Calculated properties

[HSE06 hybrid DFT] Pb₂GeSSe₂ (I4mm, No. 107): calculated band gap = 1.26 eV
[HSE06 hybrid DFT] ordered Si₀.₅Ge₀.₅ (Fmmm, No. 69), at 3 GPa: calculated band gap = 0.53 eV; vs observed: Si0.5Ge0.5 (alloy, amorphous): optical gap = 1.43 eV (film, hydrogenated a-Si,Ge:H, about 50 at.% Ge, magnetron sputtered, Tauc plot)
[optPBE-vdW] ZrPt₂Ni intermetallic (P4/mmm, No. 123): formation energy = -0.89 eV/atom
[BEEF-vdW] CsAuTe (cesium gold telluride) (Cmcm, No. 63): volume = 46.7 Å³/atom; vs observed: CsAuTe (Pmma): volume = 39.55 Å³/atom (diffraction)
[r2SCAN meta-GGA] YbHgSn intermetallic (P6₃mc, No. 186), -1% biaxial strain in the (0001) plane: energy relative to the unstrained cell = 2.055 meV/atom, mean in-plane stress, positive in tension = -1.344 GPa
[r2SCAN meta-GGA] VRuRhPt intermetallic (Pmmm, No. 47): density of states within about 0.2 eV of the Fermi level = 0.543 states/eV per atom, mean Fermi velocity = 4.966 10⁵ m/s
[TM] TiTaW₄ intermetallic (Cmmm, No. 65): volume = 16.1 Å³/atom
[GGA-PBEsol] V₂WRh intermetallic (P4/mmm, No. 123): elastic constant C33 = 397.1 GPa, elastic constant C44 = 96.09 GPa, Drude plasma energy (mean over directions) = 4.360 eV, Drude plasma energy (in the basal plane) = 4.569 eV, Drude plasma energy (along c) = 3.910 eV, resistivity times mean free path, ρλ (mean over directions) = 8.518 10⁻¹⁶ Ω m²
[GGA-PBEsol] Ag₂ZnI₄ (silver zinc iodide) (P-42m, No. 111): bulk modulus = 18 GPa
[DFT-LDA] Cd₄SiGeO₈ (F-43m, No. 216), on the lattice of Zn4SiGeO8: mean electronic relative permittivity = 4.154, long-wavelength refractive index (mean over directions) = 2.038, birefringence (extraordinary less ordinary index) = 0.000
[r2SCAN meta-GGA] CaGa₄ intermetallic (I4/mmm, No. 139): resistivity times mean free path, ρλ (along c) = 54.48 10⁻¹⁶ Ω m²
[GGA-PBEsol] InGa₂P₂As (I-4m2, No. 119), at 3 GPa: calculated smallest direct gap = 0.897 eV
[r2SCAN meta-GGA] Zr6InGa2N3 (C2/m): density = 7.045 g/cm³, mean distance to the nearest neighbour = 2.439 Å, lattice constant a = 5.661 Å, lattice constant b = 9.795 Å, lattice constant c = 7.414 Å, β of the conventional cell = 104.7 °
[r2SCAN meta-GGA] TiNbCu₆ intermetallic (P4/mmm, No. 123): formation energy = 0.01 eV/atom
[r2SCAN meta-GGA] Cs₅H₃F₂ (C2/m, No. 12): mean electron effective mass = 0.63 m_e
[PET-OMAD-S (machine-learned potential)] LaSi₃Ge₂ (Imm2, No. 44): formation energy = -0.27 eV/atom
[r2SCAN meta-GGA] ZnInAlS4 (I-4), -3% biaxial strain in the (100) plane: energy relative to the unstrained cell = 9.074 meV/atom, mean in-plane stress, positive in tension = -2.229 GPa
[revTPSS] CrWN₂ (chromium tungsten nitride) (Pmm2, No. 25) (remark: doubtful: it includes the strain energy of another functional's geometry): formation energy = -0.33 eV/atom
[rigid-ion Morse (force field)] CaZrTi₂O₇ (calcium zirconium titanium oxide) (C2, No. 5) (remark: doubtful: it relaxed to a cell whose proportions differ from the given one's by over 8%; without LO-TO splitting): highest zone-center phonon frequency = 898 cm-1
[HISS] Y₂AlSi₂ (yttrium aluminum silicide) (Immm, No. 71): lowest optical phonon at the zone centre (negative if imaginary) = 156.0 cm⁻¹
[r2SCAN meta-GGA] PtPd₃ intermetallic (I4/mmm, No. 139): density = 14.26 g/cm³, mean distance to the nearest neighbour = 2.764 Å, lattice constant a = 3.922 Å, lattice constant c = 7.790 Å, shortest distance from Pt to another atom = 2.764 Å
[GGA-PBEsol] MgRuGa intermetallic (Cmcm, No. 63): bulk modulus = 77 GPa
[GGA-PBEsol] LiIBr₂ (P6₃/mmc, No. 194), +2% uniaxial strain along [1-100], other dimensions held (remark: doubtful): mean electronic relative permittivity = 5.015, long-wavelength refractive index (mean over directions) = 2.239
[HISS] FrLiCuPo₂ (I-4m2, No. 119): volume = 32.6 Å³/atom
[TM] Na2LiSbS4 (P-42m): formation energy = -0.81 eV/atom
[r2SCAN meta-GGA] Zn₂Hg₂SeTe₃ (P3m1, No. 156), -1.6% biaxial strain in the (10-10) plane: volume = 30.0 Å³/atom
[AM05] Hg3S2Se (Pmn21), on the lattice of Cd3S2Se: calculated band gap = 0.00 eV
[r2SCAN meta-GGA] Ca₂RhAl₃ intermetallic (R-3m, No. 166): phonon-limited resistivity at 300 K = 20.8 μΩ cm
[optPBE-vdW] LuScIn₂ intermetallic (P4/mmm, No. 123): volume = 24.0 Å³/atom
[PET-OMat-S (machine-learned potential)] HfTiNi₂Si₈ (hafnium titanium nickel silicide) (P2/m, No. 10): shear modulus (Hill average) = 62.25 GPa, Young's modulus (Hill average) = 160.7 GPa, highest zone-centre vibration of the computed cell = 424.7 cm⁻¹, energy of mixing from TiNiSi4 and HfNiSi4 in the R-3m structure = 6.839 meV/atom, Poisson's ratio (Hill average) = 0.290, longitudinal speed of sound in a polycrystal = 6.402 km/s
[r2SCAN meta-GGA] LiSrN (P42/mmc): mean lattice thermal conductivity at 300 K = 12.27 W/(m K), lattice thermal conductivity across the c axis at 300 K = 14.43 W/(m K), lattice thermal conductivity along the c axis at 300 K = 7.954 W/(m K), mean lattice thermal conductivity at 300 K with a single isotope of each element = 12.48 W/(m K)
[DFT-LDA] Ba4O3 (P-43m): formation energy = -2.40 eV/atom